{"compound": "rock-salt NaBr", "method": "r²SCAN+rVV10", "theoretical direct band gap [eV]": 5.026, "observed": "band gap 7.1 eV"}
{"compound": "B1 PbS", "method": "r2SCAN", "theoretical direct band gap [eV]": 0.636, "observed": "smallest direct gap 0.41 eV (rocksalt, 300 K, direct)"}
{"compound": "3R-AgInO2", "system": "+1% (0001) biaxial strain", "method": "mBJ", "theoretical direct band gap [eV]": 2.442, "observed": "unstrained AgInO2 (3-layer polytype, R-3m): smallest direct gap 3.0 eV (powder, diffuse reflectance)"}
{"compound": "rock-salt CaSe", "space_group": "Fm-3m", "system": "+2% biaxial strain in the (001) plane, other dimensions held", "method": "PBEsol", "theoretical direct band gap [eV]": 2.861, "observed": "unstrained CaSe (NaCl structure, Fm-3m): smallest direct gap 4.9 eV (2 K, at X)"}
{"compound": "perovskite KZnF3", "space_group": "Pm-3m", "system": "at 12 GPa", "method": "GW (G0W0@LDA)", "theoretical direct band gap [eV]": 10.35}
{"compound": "CaZn2Sb2", "space_group": "P-3m1, No. 164", "method": "r2SCAN", "remark": "doubtful: the gap is so narrow that the bands may be crossed or inverted", "theoretical direct band gap [eV]": 0.132, "observed": "band gap 0.26 eV (polycrystal, thermal gap from the Seebeck maximum)"}
{"compound": "antifluorite Li2Te", "method": "GW (G0W0@PBE)", "theoretical direct band gap [eV]": 4.696}
{"compound": "antifluorite Rb2S", "space_group": "Fm-3m", "method": "r²SCAN+D4", "theoretical direct band gap [eV]": 2.762}
{"compound": "HfSiC2", "space_group": "P3m1, No. 156", "system": "+0.8% (0001) biaxial strain", "method": "HSE06@PBE", "theoretical direct band gap [eV]": 2.293}
{"compound": "rock-salt PbTe", "method": "PBEsol0", "theoretical direct band gap [eV]": 1.520, "observed": "smallest direct gap 0.32 eV (rocksalt, 300 K, direct)"}
{"compound": "TiMoN2", "space_group": "Imm2, No. 44", "system": "under biaxial strain of -2.4% in the (001) plane, other dimensions fixed", "method": "r2SCAN", "remark": "doubtful: the gap is so narrow that the bands may be crossed or inverted", "theoretical direct band gap [eV]": 0.155}
{"compound": "ordered Sn0.5Ge0.5O2", "space_group": "Cmmm, No. 65", "method": "PBE0@PBE", "theoretical direct band gap [eV]": 3.506}
{"compound": "half-Heusler LiZnAs", "space_group": "F-43m, No. 216", "method": "GW (G0W0@PBE)", "theoretical direct band gap [eV]": 1.427, "observed": "band gap 1.51 eV (300 K, optical absorption edge)"}
{"compound": "antifluorite K2Se", "space_group": "Fm-3m", "system": "at 3 GPa", "method": "PBEsol", "theoretical direct band gap [eV]": 2.688}
{"compound": "C", "space_group": "Fd-3m", "system": "+1% biaxial strain in the (001) plane", "method": "GW (G0W0@PBEsol)", "theoretical direct band gap [eV]": 7.057, "observed": "unstrained C (diamond, Fd-3m): smallest direct gap 7.02 eV (single crystal, 295 K, reflectance)"}
{"compound": "Li2O", "space_group": "Fm-3m", "method": "LDA", "theoretical direct band gap [eV]": 5.862}
{"compound": "wurtzite ZnS", "space_group": "P63mc", "method": "PBEsol", "theoretical direct band gap [eV]": 2.163, "observed": "band gap 3.91 eV (2H, 2 K, gap at Gamma)"}
{"compound": "ordered In0.5Al0.5N", "space_group": "R-3m, No. 166", "system": "+1% (0001) biaxial strain", "method": "PBE", "theoretical direct band gap [eV]": 1.881, "observed": "In0.5Al0.5N (alloy, wurtzite, P63mc): optical gap 2.56 eV (film, sputtered on sapphire, degenerate n-type 10^20-10^21 cm-3, Burstein-Moss shifted)"}
{"compound": "wurtzite AlN", "method": "PBEsol", "theoretical direct band gap [eV]": 4.112, "observed": "band gap 6.2 eV (wurtzite, 298 K)"}
{"compound": "rock-salt KH", "system": "lattice parameters set to RbH values", "method": "rSCAN", "theoretical direct band gap [eV]": 3.739}
{"compound": "NaNGeO", "space_group": "R3m", "method": "LDA", "theoretical direct band gap [eV]": 0.344}
{"compound": "B1 KF", "system": "at 10 GPa", "method": "HSE06", "theoretical direct band gap [eV]": 9.560, "observed": "KF (rocksalt, Fm-3m) at ambient pressure: band gap 10.9 eV (80 K, direct, Γ15(3/2)-Γ1 interband threshold, optical absorption)"}
{"compound": "In2GaN3", "space_group": "Immm", "system": "on the lattice of Sc2GaN3", "method": "vdW-DF-cx", "theoretical direct band gap [eV]": 0.945}
{"compound": "CaCN2", "space_group": "R-3m, No. 166", "method": "revPBE", "theoretical direct band gap [eV]": 4.453}